Computed values

Crystal	Space group	System	experimental value	Theory	Remark	Maximum zone-center phonon frequency (no LO-TO splitting) [cm⁻¹]
K2TiNbO6	Fm-3m	-	-	PBEsol	without LO-TO splitting	823
rhombohedral CdPb3S2Se2	R3m, #160	uniaxial strain ε = -4.5% along [11-20]	-	PET-OMAD-S (machine-learned potential)	without LO-TO splitting	236
half-Heusler IrTiSb	-	P = 2 GPa	-	HSE06	without LO-TO splitting	240
α-VSr2O4	-	+1.6% (100) biaxial strain	unstrained VSr2O4 (tetragonal K2NiF4-type, I4/mmm): highest zone-centre phonon 612 cm⁻¹ (ceramic, 13 K, infrared reflectivity)	MACE-MPA-0 (machine-learned potential)	without LO-TO splitting	475
tetragonal Na2KCsTe2	P4mm, #99	+2.4% biaxial strain parallel to (110), zero out-of-plane strain	-	r2SCAN	without LO-TO splitting	171
InAl2NP2	Cm	-	-	HSE06	without LO-TO splitting	651
cubic ReBa2AgO6	Fm-3m, #225	-	-	vdW-DF-cx	without LO-TO splitting	818
B19 IrW	Pmma, #51	-1.5% (010) biaxial strain	-	r2SCAN	without LO-TO splitting	201
monoclinic SnSr2S4	P2_1/m, #11	-	-	PBEsol	without LO-TO splitting	376
orthorhombic MoHf3	Immm, #71	fixed Ti3Mo cell	-	PET-MAD-S 1.6 (machine-learned potential)	without LO-TO splitting	220
w-InN	-	uniaxial strain ε = -0.8% along [11-20]	InN (F-43m): highest zone-centre phonon 457 cm⁻¹ (film, Raman scattering)	PBEsol	without LO-TO splitting	564
orthorhombic GaAlAsBi	Pmc2_1, #26	-	-	r2SCAN	without LO-TO splitting	346